Computed values

Compound; Space group; Theory; Remark; Volume [Å³ per atom]; measured
TaPbSe2; P-6m2; HSEsol; -; 23.5; volume 23.96 Å³/atom (diffraction)
γ-Si3N4; Fd-3m; vdW-DF2; -; 8.7; Si3N4 (P63/m): volume 10.39 Å³/atom (150 K, diffraction)
FeB-type MnB; -; vdW-DF-cx; -; 8.2; volume 8.59 Å³/atom (300 K, diffraction)
cubic AlSb; -; r²SCAN+rVV10, at 300 K with vibrations; -; 29.4; volume 28.86 Å³/atom (diffraction)
Co3Nb; P63mc; MACE-MPA-0 (a learned potential that was trained on PBE), at its own relaxed structure and not DFT's; -; 12.5; -
thiospinel Rh2CuS4; -; BLYP; -; 18.3; volume 16.76 Å³/atom (diffraction)
C40 CrSi2; P6222; vdW-DF2; -; 12.5; volume 12.02 Å³/atom (diffraction)
FeGeO6H6; P1; optB86b-vdW; -; 7.5; -
La5Si3; I4/mcm; rVV10; -; 28.5; volume 28.05 Å³/atom (diffraction)
Mo10Ag6O33; P-1; r²SCANh; -; 13.3; volume 13.71 Å³/atom (diffraction)
AgTe; Pnma; optB88-vdW; it relaxed far from the starting structure; 26.9; volume 25.74 Å³/atom (diffraction)
Co3O4; Fd-3m; optB86b-vdW; -; 9.3; volume 9.43 Å³/atom (296 K, diffraction)
Mg10Si3O18H4; Pnn2; vdW-DF-cx; -; 9.0; volume 8.94 Å³/atom (diffraction)
LaSbS2Br2; P21/c; GGA-PBE; -; 30.6; volume 28.48 Å³/atom (diffraction)
PbBiO2Cl; Cmcm; MS2; -; 19.4; volume 19.49 Å³/atom (diffraction)
LaTe3; Cmcm; vdW-DF3-opt2; -; 31.9; -